Computed values

Within PET-OMAD-S (machine-learned potential), ZrTaNbN3 in Imm2, orthorhombic (biaxially strained by +2.4% in the (001) plane, cell otherwise fixed) is found to have a strain-induced change in total energy of 22.96 meV/atom and a half-trace of the in-plane stress tensor (compression negative) of 13.49 GPa.
Within PBEsol, RuB2 in Pmmn (+1% uniaxial strain along [001]) is found to have a mean atomic volume of 8.9 Å³ per atom. Measurements on unstrained RuB2 (Pmmn) find a volume of 8.97 Å³/atom (diffraction).
In6Se7 in P21/m, monoclinic (under uniaxial strain of +0.8% in the [010] direction) was studied in PET-OMat-S (machine-learned potential), where its mean atomic volume equals 27.3 Å³ per atom. Experiment gives unstrained In6Se7 (P21) a volume of 25.55 Å³/atom (diffraction).
cubic perovskite cesium germanium iodide was studied in PBE0, where its calculated minimum vertical band gap equals 1.584 eV. As measured, CsGeI3 (R3m) has a band gap of 1.63 eV.
KMgSb in P4/nmm, tetragonal (biaxially strained by -4.5% in the (001) plane, cell otherwise fixed) was studied in LDA, where its electron band mass equals 0.31 m_0.
Ru3IrO8 in C2/m, monoclinic (+1.5% isotropic strain within the (001) plane) was studied in revTPSS, where its calculated energy gap equals 0.00 eV.
In2GaN3 in Cm, monoclinic was studied in r2SCAN+D3(BJ), where its calculated energy gap equals 0.38 eV.
Na5LiS6 in Amm2 (at 0.5 GPa) was studied in PET-OMat-S+D3(BJ) (machine-learned potential), where its mean atomic volume equals 20.1 Å³ per atom.
Within SevenNet-0 (machine-learned potential), InAlO3 in R3c, rhombohedral (under uniaxial strain of -1% in the [1-100] direction) is found to have a mean atomic volume of 10.5 Å³ per atom.
1T-hafnium diselenide in P-3m1, trigonal was studied in vdW-DF-cx, where its mean atomic volume equals 24.3 Å³ per atom.
tungsten was studied in rev-vdW-DF2, where its elastic stiffness coefficient c44 equals 146.8 GPa, its Poisson's ratio from the Hill-averaged bulk and shear moduli equals 0.288, its vL (polycrystal) equals 5.190 km s⁻¹, its polycrystalline shear wave velocity equals 2.832 km s⁻¹ and its Debye characteristic temperature from elastic data equals 373.7 K. In the lab, it shows a C44 of 157 GPa (bcc, single crystal), a Poisson's ratio of 0.281 (295 K, from ultrasonic elastic constants), a longitudinal speed of sound of 5.41 km/s (bulk (plate) velocity, drawn), a transverse speed of sound of 2887 m/s (293 K, annealed) and a Debye temperature of 400 K (calorimetric, low-temperature limit).
Within RPBE, TaNb3AsP3 in Pmm2, orthorhombic (under uniaxial strain of +0.75% in the [100] direction) (remark: doubtful) is found to have a near-Fermi-level density of states (DOS, window half-width ≈ 0.2 eV) of 0.111 states/eV per atom.